We ran DFT-PBE on Hg₃S₂Se in P3m1 (at a pressure of 3 GPa) and found that its volume is 26.9 Å^3/atom.
When Al₂GaScP₄ in P4/mmm is calculated with MACE-MPA-0 (machine-learned potential), the volume is 17.1 Å^3/atom.
We ran DFT-r2SCAN on cubic SnK₂Cl₆ (under uniaxial strain of +2% in the [111] direction) and found that its volume is 28.1 Å^3/atom. Experimentally, unstrained SnK2Cl6 (Fm-3m) has a volume of 27.64 Å³/atom (diffraction).
When Si₂CN₄ in Aea2 (+1.2% (001) biaxial strain) is calculated with DFT-PBE, the volume is 13.8 Å^3/atom.
We ran DFT-PBEsol on Ge₂Si₃ in Cm (-1% (010) biaxial strain) and found that its volume is 20.9 Å^3/atom.
We ran DFT-PBE on Li4RuCo3O8 in R-3m and found that its volume is 8.6 Å^3/atom.
When InHF₂ in P4/mmm (+3% (001) biaxial strain) is calculated with DFT-PBEsol, the volume is 17.2 Å^3/atom.
When In3As2Sb in Cm is calculated with DFT-PBE, the volume is 31.9 Å^3/atom.
When AlCu₃Ag₄ in Pmm2 (+2% (100) biaxial strain) is calculated with CHGNet 0.3.0 (machine-learned potential), the volume is 15.7 Å^3/atom.
When TiNbN2 in R-3m is calculated with MACE-MPA-0 (machine-learned potential), the volume is 10.2 Å^3/atom.
When Cd3MgZn2O6 in P31m is calculated with DFT-r2SCAN, the volume is 13.9 Å^3/atom.
We ran DFT-PBE on MoWN₂ in Pmm2 (+1% (010) biaxial strain) and found that its volume is 10.4 Å^3/atom.
When NbAsP in Cm is calculated with SevenNet-0 (machine-learned potential), the volume is 17.6 Å^3/atom.
When InAs (-0.8% (001) biaxial strain) is calculated with GFN1-xTB (tight binding), the volume is 28.0 Å^3/atom. Experiment gives unstrained InAs (F-43m) a volume of 27.79 Å³/atom (diffraction).
We ran DFT-PBE on Si2GeP4 in P21/m (+1.5% uniaxial strain along [001]) and found that its volume is 22.8 Å^3/atom.
When NbPb₂ScO₆ in Amm2 is calculated with LAK, the volume is 14.5 Å^3/atom.
We ran MEAM (force field) on NiTi₂ in Fd3̄m (at a pressure of 6 GPa) and found that its volume is 14.0 Å^3/atom. As measured, NiTi2 (Fd-3m) at ambient pressure has a volume of 14.94 Å³/atom (diffraction).
We ran PET-OMAD-S (machine-learned potential) on YAl7N8 in P4/mmm (at 1.5 GPa) and found that its volume is 9.2 Å^3/atom.
When GePb₂C₂ in R3m is calculated with DFT-PBEsol, the volume is 18.3 Å^3/atom.
When CsGeI₂Br in Pmm2 is calculated with PET-OMat-S (machine-learned potential), the volume is 40.8 Å^3/atom.
When NaPO3 in R-3c is calculated with MACE-MPA-0+D3(BJ) (machine-learned potential), the volume is 8.2 Å^3/atom. Experimentally, NaPO3 (P21/c) has a volume of 13.12 Å³/atom (diffraction).
When wurtzite ZnO in P63mc is calculated with DFT-PBE, the volume is 12.4 Å^3/atom. Experiment gives it a volume of 11.90 Å³/atom (293 K, diffraction).
When VSnS₃Se in P3m1 is calculated with PBE+D3(BJ), the volume is 19.3 Å^3/atom.
We ran DFT-PBE on CdSn₂MgS₄ in Cmmm (at a pressure of 8 GPa) and found that its volume is 20.0 Å^3/atom.
We ran DFT-PBEsol on K2CuLaCl6 in Fm-3m and found that its volume is 27.9 Å^3/atom.
We ran SevenNet-0 (machine-learned potential) on ZnSiSb₂ in P3m1 (under uniaxial strain of +3.6% in the [0001] direction) and found that its volume is 28.8 Å^3/atom.
We ran PET-OMAD-S (machine-learned potential) on SnCO₄ in I4̄ (-1.2% (001) biaxial strain) and found that its volume is 12.4 Å^3/atom.
We ran DFT-PBEsol on NiH in Fm3̄m and found that its volume is 6.2 Å^3/atom.
When Co₃RuSi₈ in R3̄m (at a pressure of 5 GPa) is calculated with DFT-PBE, the volume is 13.0 Å^3/atom.
When orthorhombic tridymite (SiO₂) in C222₁ is calculated with rigid-ion Morse (force field), the volume is 15.2 Å^3/atom. As measured, it has a volume of 15.08 Å³/atom (diffraction).
When CaCo2TiO6 in R32 is calculated with DFT-PBEsol, the volume is 9.3 Å^3/atom.
When ZnCdSeTe in P3m1 (-1% (0001) biaxial strain) is calculated with DFT-PBE, the volume is 29.6 Å^3/atom.